Calculations on monoclinic Cd2Mg3ZnS6 (space group Cm) with DFT-HSE06 yield an average distance between Mg and its 4 nearest neighbours of 2.456 Å.
Calculations on tetragonal NbCu3 (space group P4/nmm) (lattice parameters set to NbAu3 values) with DFT-r2SCAN (remark: without LO-TO splitting) yield a highest-frequency Γ mode without LO–TO splitting of 167 cm^-1.
As measured, Ca2Si (Pnma) has a formation enthalpy of -168 kJ/mol (powder, 298 K, Knudsen effusion mass spectrometry and microbalance). With DFT-PBEsol, we obtain for antifluorite dicalcium silicide an E_f of -0.46 eV atom⁻¹.
Experiment gives Fe3Ga (Fm-3m) at ambient pressure an ordered moment of 2.5 μB (for Fe). Calculations on D03 Fe3Ga (pressurized to 2 GPa) with rMS-RPBEl yield a N(E) within ~0.2 eV of EF of 1.044 states/eV per atom, an average Fermi velocity of 2.615 10⁵ m/s, a spin polarisation in the vicinity of the Fermi level of -57.72 % and a highest spin moment of any atom of 2.390 μB.
With DFT-r2SCAN, we obtain for tetragonal CsLiS (space group P4/nmm) an E_f of -1.40 eV atom⁻¹.
Calculations on tetragonal TaPd2Ni (space group P4/mmm) (under biaxial strain of -2.4% in the (001) plane) with DFT-r2SCAN yield a volume per atom of 14.0 A^3/atom.
Calculations on monoclinic CaP2N4 (space group Cc) with r²SCAN+D4 yield a harmonic mean of the directional hole effective masses of 1.236 m_0.
With SevenNet-0 (machine-learned potential), we obtain for orthorhombic YTaN2O (space group Ima2) an E_f of -1.95 eV atom⁻¹.
In the lab, GaP (F-43m) shows a volume of 20.24 Å³/atom (diffraction). With PET-MAD-S 1.6 (machine-learned potential), we obtain for 2H-gallium(III) phosphide a volume per atom of 20.2 A^3/atom.
Calculations on tetragonal calcium thioaluminate (space group I422) with PET-OMat-S (machine-learned potential) yield a lowest zone-centre optic mode frequency (negative when imaginary) of 61.32 cm^-1.
With Stillinger-Weber (force field), we obtain for CdHg5Te6 (space group P31m) a bulk modulus B0 of 42 GPa.
Calculations on tetragonal Ta3Ni (space group P4/mmm) with DFT-PBEsol yield a lowest zone-centre optic mode frequency (negative when imaginary) of 81.52 cm^-1.
With DFT-HSE06, we obtain for Sr4SbAs (space group P4/mmm) a bulk modulus B0 of 32 GPa.
With DFT-PBEsol, we obtain for tetragonal Rb2TeCl4I2 (space group I4/m) (remark: without LO-TO splitting) a highest-frequency Γ mode without LO–TO splitting of 258 cm^-1.
With PET-OMat-S (machine-learned potential), we obtain for monoclinic InAlPSb (space group P21/m) a volume per atom of 23.5 A^3/atom.
With DFT-HSE06, we obtain for tetragonal ZrTi2InB (space group P4/mmm) (remark: without LO-TO splitting) a highest-frequency Γ mode without LO–TO splitting of 681 cm^-1.
Calculations on tetragonal tantalum(II) oxide (space group P4/nmm) (uniaxial [001] strain of -1.2%) with DFT-HSE06 yield a computed energy gap of 0.00 eV.
Calculations on tetragonal CrAu5 (space group P4/mmm) with AM05 (remark: not the ground state) yield a N(E) within ~0.2 eV of EF of 0.628 states/eV per atom, a spin polarisation in the vicinity of the Fermi level of 38.51 % and a highest spin moment of any atom of 3.329 μB.
Calculations on tetragonal Mg3Zn2Te5 (space group I-4m2) (uniaxial strain ∥ [001]: +2.25%, transverse dimensions constant) with DFT (LDA) yield an elastic strain energy of 2.880 meV per atom and a uniaxial stress (tension positive) of 1.322 GPa.
When unstrained CdO (Fm-3m) is measured, the volume is 12.94 Å³/atom (diffraction). With DFT-r2SCAN, we obtain for tetragonal cadmium(II) oxide (space group I4/m) (uniaxial [100] strain of +1.2%) a volume per atom of 19.3 A^3/atom.
Calculations on monoclinic LiSe8 (space group C2/m) with DFT (LDA) yield an E_f of -0.06 eV atom⁻¹.
Calculations on orthorhombic In3AlAs2Sb2 (space group Pmm2) (uniaxial [010] strain of +2%) with PET-OMAD-S (machine-learned potential) yield a lowest zone-centre optic mode frequency (negative when imaginary) of 36.91 cm^-1.
Calculations on orthorhombic Sr3SnO4 (space group Amm2) with r²SCAN+rVV10 yield an E_f of -2.64 eV atom⁻¹.
With PBE0-1/3, we obtain for rhombohedral In3Al2P2As3 (space group R3m) a computed smallest direct gap of 2.512 eV.